Q: What does PBEsol+DMFT at 600 K with a fixed double counting, paramagnetic give for ScTi₃Co₃Pd₉ (P3̄m1) (double counting: fixed, bands: pbesol, kelvin: 600)?
A: The gap in the paramagnetic DMFT spectral function is 0.0 eV, the m*/m_band (DMFT) is 2.01, the electronic specific heat coefficient γ per formula unit from dynamical mean-field theory is 93.9 mJ/(mol K²), the largest screened local moment along one axis from paramagnetic DMFT is 0.83 μ_B and the maximum root-mean-square z component of the instantaneous local moment in DMFT is 1.62 μ_B.

Task: estimate the DFT-r2SCAN result for DyMn8Si (Cmcm) (remark: 4f moments left out).
Answer: total magnetic moment per atom 0.0 μB/atom

Q: What does r²SCAN+U give for Li2V(PO4)F2 (P21/m)?
A: The volume per atom is 12 Å3/atom.

Q: What does DFT-r2SCAN give for the (111) surface of Mn7W2N9 (C2)?
A: The specific surface energy is 1.6 J/m².

Q: What does DFT-r2SCAN give for ScHfSi (P4/nmm)?
A: The mass per unit volume is 6.92 g/cm³, the cohesive energy Ec is 5.65 eV atom⁻¹ and the electronic density of states at the Fermi level N(EF) is 0.594 per eV per atom.

Task: estimate the DFT-r2SCAN result for MgVO2 (Fd-3m).
Answer: mass per unit volume 4.65 g/cm³, decomposition energy (negative if stable) 25 meV per atom and cohesive energy Ec 5.61 eV atom⁻¹

Task: estimate the the learned potential PET-MAD, at its own relaxed structure and not DFT's result for AgTa₂Se₄ (P6₃/mmc).
Answer: MLIP-relaxed volume 22.95 Å3/atom, E_f (MLIP energies, MLIP-relaxed geometries) -0.762 eV atom⁻¹ and formation energy with respect to competing phases, with relaxations and energies from the same ML interatomic potential 36 meV per atom

Task: estimate the r²SCAN+rVV10 result for CoRhSbAs3 (P-1) (no spin).
Answer: computed minimum direct band gap 0.39 eV

Q: What does DFT-r2SCAN give for the (100) facet of Mg₃VCoNi (F4̄3m)?
A: The specific surface energy is 1.6 J/m².

Q: What does DFT-r2SCAN give for RuOs₂O₆ (Pnnm)?
A: The G-modulus is 109 GPa and the Young modulus is 289 GPa.

Task: estimate the G0W0@r²SCAN, before the exciton result for SrHgNb₂O₇ (Imma).
Answer: computed G0W0 band gap without excitonic effects 4.05 eV

Task: estimate the DFT-r2SCAN result for Au₃HSe₂O₈ (P1̄).
Answer: K0 17 GPa

Task: estimate the r²SCAN+U+rVV10 result for Co₂HfSnO₆ (P3).
Answer: formation energy from the elements -2.2 eV atom⁻¹

Task: estimate the r²SCAN+rVV10 result for ordered CuSe₀.₂S₀.₈ (C2/m).
Answer: formation energy from the elements -0.3 eV atom⁻¹

Q: What does r²SCAN+rVV10 give for BiInNbTe₅ (P1)?
A: The volume per atom is 33 Å3/atom.

Q: What does DFT-r2SCAN give for Mn₆UO₁₂ (P1̄)?
A: The volume per atom is 11 Å3/atom.

Q: What does r²SCAN+rVV10 give for Bi₂MnTe₄ (R3̄m)?
A: The G-modulus is 19 GPa and the Young modulus is 47 GPa.

Q: What does r²SCAN+rVV10 give for Sc₃AsSe₆ (C2/c)?
A: The volume per atom is 24 Å3/atom.

Task: estimate the r²SCAN+U result for VMoO₅ (Cc).
Answer: maximum magnetic moment on an individual atom 0.70 μ_B, spontaneous magnetization 0.00 T and energy gain of the FM state over the most stable alternative spin configuration -2 meV per magnetic atom
Experiment gives VMoO5 (P4/n) an ordered moment of 0.41 μB (for V, 2 K, neutron powder diffraction).

Q: What does DFT-r2SCAN give for Mn₂CoSi₃ (P3) (remark: the magnetic order is undecided)?
A: The maximum magnetic moment on an individual atom is 2.31 μ_B, the spontaneous magnetization is 0.69 T, the magnitude of the spin polarisation of the Fermi-level density of states is 61 % and the energy gain of the FM state over the most stable alternative spin configuration is 0.0 meV per magnetic atom.

Q: What does DFT-r2SCAN give for Li₂Sc₄HfV₂N₈ (P3m1) (remark: the magnetic order is undecided)?
A: The total magnetic moment per atom is 0.0 μB/atom.

Task: estimate the DFT-r2SCAN result for MnZrGeN₃ (P1̄).
Answer: maximum magnetic moment on an individual atom 3.28 μ_B, spontaneous magnetization 0.00 T, magnitude of the spin polarisation of the Fermi-level density of states 0.00 % and energy gain of the FM state over the most stable alternative spin configuration -152 meV per magnetic atom

Q: What does r²SCAN+rVV10 give for CuZrSbO₅ (Cc)?
A: The maximum magnetic moment on an individual atom is 0.62 μ_B, the spontaneous magnetization is 0.00 T and the energy gain of the FM state over the most stable alternative spin configuration is -45 meV per magnetic atom.

Task: estimate the DFT-HSE06 result for Y4MnFe3O12 (Pc).
Answer: HSE06-calculated average altermagnetic (AM) splitting of opposite-spin bands 0.012 eV